Calculated properties

At the r2SCAN meta-GGA level, Zr3BS3 (space group P21/m) shows a K0 of 87 GPa.
According to r2SCAN meta-GGA, argyrodite-type Ag₇AsS₆ has a K0 of 49 GPa.
According to r2SCAN meta-GGA, tetragonal LuAg₂ (space group I4/mmm) has a K0 of 92 GPa.
At the DFT (PBEsol) level, CuPSe (space group Pnma) shows a K0 of 81 GPa.
According to DFT (PBEsol), orthorhombic Sn₇WO₁₆ (space group Immm) has a K0 of 177 GPa.
According to r2SCAN meta-GGA, orthorhombic MgCoNi (space group Amm2) has a K0 of 128 GPa.
According to r2SCAN+rVV10, KDySe2 (space group R-3m) has a K0 of 43 GPa.
At the r2SCAN+rVV10 level, tetragonal Ba₂TaS₄ (space group I4/mmm) shows a K0 of 71 GPa.
According to r2SCAN+D4, rhombohedral Bi₃SbTe₆ (space group R3̄m) has a K0 of 27 GPa.
According to r2SCAN meta-GGA, tetragonal VNi₁₂Ge₃ (space group P4/mmm) has a K0 of 220 GPa.
According to r2SCAN+rVV10, monoclinic CaEuN₂ (space group C2/m) has a K0 of 71 GPa.
At the r2SCAN+rVV10 level, trigonal SnSiTe₃ (space group P3̄1m) shows a K0 of 26 GPa.
At the r2SCAN+rVV10 level, orthorhombic magnesium silicon nitride shows a K0 of 188 GPa. Experimentally, it has a bulk modulus of 184 GPa (powder).
According to r2SCAN meta-GGA, Ti11B24As (space group R-3m) has a K0 of 250 GPa.
According to r2SCAN+rVV10, rhombohedral SrHf(BO₃)₂ (space group R3̄) has a K0 of 117 GPa.
According to r2SCAN+rVV10, CsGeSe3 (space group P-1) has a K0 of 13 GPa.